| crystal | space group | system | lab value | functional | volume per atom [A^3/atom] |
|---|---|---|---|---|---|
| Sc5Ga4 | C2/m | - | - | DFT-LDA | 18.3 |
| KTaO₃ (potassium tantalum oxide) | Pm3̄m, no. 221 | -1% biaxial strain in the (110) plane | unstrained KTaO3 (Pm-3m): volume 12.69 Å³/atom (298 K, diffraction) | HSE06 hybrid DFT | 12.5 |